[r2SCAN+rVV10, harmonic] EuKGeS4 (No. 4) (remark: without LO-TO splitting): highest optical phonon frequency at Γ = 408 1/cm
[B3LYP] α-Sm: cell parameter a = 3.719 angstrom, cell parameter along the c axis = 26.628 angstrom; vs experiment: a = 3.621, c = 26.25 Å (9R, hexagonal axes)
[SCAN] TiCaSiO5 (No. 15): polycrystalline shear modulus G = 74.3 GPa, isotropic Young's modulus = 188 GPa, effective isotropic Poisson ratio = 0.267, C11 = 202 GPa, C12 = 82.4 GPa, C13 = 60.8 GPa
[HSE06+D3] hexagonal perovskite Ta4Ba5O15: E_f = -3.21 eV per atom
[optB86b-vdW] B1 NaBr: C33 = 48.6 GPa, C44 = 10.1 GPa, C66 = 10.1 GPa; vs experiment: C44 = 9.9 GPa (NaCl structure, single crystal, 298 K, adiabatic, ultrasonic)
[BEEF-vdW] antifluorite Rb2O: E_f = -0.95 eV per atom; vs experiment: formation enthalpy = -339 kJ/mol (298 K)
[PBE] perovskite CoRbF3: optical permittivity ε_opt = 3.09; vs experiment: electronic permittivity = 2.18 (infrared reflectivity fit)
[HSE06+D3] braunite Mn7SiO12 (remark: D3 may have made this false; near a switch in D3): C33 = 337 GPa, C44 = 84.9 GPa, C66 = 61.9 GPa
[PBE] 2H-WSe2: cell parameter along the c axis = 15.251 angstrom; vs experiment: a = 3.282, c = 12.96 Å (2H hexagonal, quoted from earlier work)
[PBEsol] zinc-blende AlAs (F-43m), on the r2SCAN structure (remark: on the structure from r²SCAN): optical permittivity ε_opt = 9.53; vs experiment: electronic permittivity = 8.16 (zincblende)
[revTPSS] CrB-type NbB: atomic volume = 11.3 Å³ per atom; vs experiment: volume = 11.39 Å³/atom (diffraction)
[rVV10] cubic ZnSe: cell parameter a = 5.763 angstrom; vs experiment: a = 5.66 Å (cF8)
[revTPSS] Ag2MoO4 (Fd-3m) (remark: without LO-TO splitting): highest optical phonon frequency at Γ = 834 1/cm; vs experiment: highest zone-centre phonon = 872 cm⁻¹ (powder, 295 K, micro-Raman)
[r2SCAN] perovskite MnTbO3: atomic volume = 11.3 Å³ per atom; vs experiment: volume = 11.43 Å³/atom (diffraction)
[r2SCAN+D3] SrFe2As2 (I4/mmm): local spin moment on Fe = 2.82 Bohr magnetons; vs experiment: ordered moment = 0.94 μB (for Fe)
[B3LYP] Sn2RbBr5 (No. 140), cell and ions relaxed in r2SCAN+rVV10: calculated band-gap energy = 3.48 eV; vs experiment: band gap = 3.08 eV (powder, diffuse reflectance)
[revTPSS] CaB6 (Pm-3m): bulk elastic modulus = 151 GPa; vs experiment: bulk modulus = 170 GPa (powder, synchrotron XRD in a diamond anvil cell at room temperature)
[QSGW] Bi2O2Se (No. 139), r2SCAN-optimized structure: calculated band-gap energy = 1.35 eV
[r2SCAN+D3] rock-salt BaO: bulk elastic modulus = 78 GPa; vs experiment: bulk modulus = 66.2 GPa (halite, isothermal)
[rVV10] Au2Nb (No. 191): cell parameter a = 4.735 angstrom, cell parameter along the c axis = 2.792 angstrom; vs experiment: a = 4.61, c = 2.72 Å (diffraction)
[AM05] orthorhombic Ca2Ge: E_f = -0.60 eV per atom
[revPBE] rock-salt SmS, 4f states included as valence states: E_f = -2.10 eV per atom; vs experiment: formation enthalpy = -431 kJ/mol (cubic, 298 K)
[r2SCAN+rVV10] alpha-Li2O: polycrystalline shear modulus G = 77.1 GPa, isotropic Young's modulus = 179 GPa, effective isotropic Poisson ratio = 0.163, C11 = 221 GPa, C12 = 22.6 GPa, C13 = 22.6 GPa; vs experiment: Young's modulus = 140 GPa (ceramic), C11 = 216 GPa, C12 = 21.5 GPa (300 K, inelastic neutron scattering)
[evGW0] forsterite (Mg2SiO4), r2SCAN-optimized structure: calculated band-gap energy = 8.74 eV; vs experiment: optical gap = 7.5 eV (forsterite, single crystal, onset of absorption, possibly excitonic, band gap may be higher, optical transmission)
[r2SCAN+rVV10] CaCu5-type Ni5La: local spin moment on Ni = 0.49 Bohr magnetons
[LDA] rock-salt EuTe: E_f = -1.73 eV per atom; vs experiment: formation enthalpy = -389.9 kJ/mol (rock-salt, 298 K)
[PBEsol] alpha-GaN: cell parameter a = 3.183 angstrom, cell parameter along the c axis = 5.185 angstrom; vs experiment: a = 3.189, c = 5.182 Å (hexagonal, 300 K)
[r2SCANh] witherite (BaCO3) (Pnma): E_f = -2.47 eV per atom; vs experiment: formation enthalpy = -1216.3 kJ/mol, or -2.5212 eV/atom (witherite, 298 K)
[r2SCAN0] AgBiP2S6 (P-1): atomic volume = 23.1 Å³ per atom; vs experiment: volume = 21.67 Å³/atom (293 K, diffraction)
[revTPSS] Al4W (No. 8): net magnetization = 0.00 μB/atom
[SCAN] YTe3 (No. 63): speed of sound for longitudinal waves = 3.21 km s⁻¹, shear wave velocity = 1.78 km s⁻¹, Debye temperature θ_D = 174 K; vs experiment: Debye temperature = 184 K (in the charge-density-wave state, from the low-temperature heat capacity, on a single crystal)
[AM05] Al2Ca3Si3O12 (No. 230): atomic volume = 10.4 Å³ per atom; vs experiment: volume = 10.38 Å³/atom (205 K, diffraction)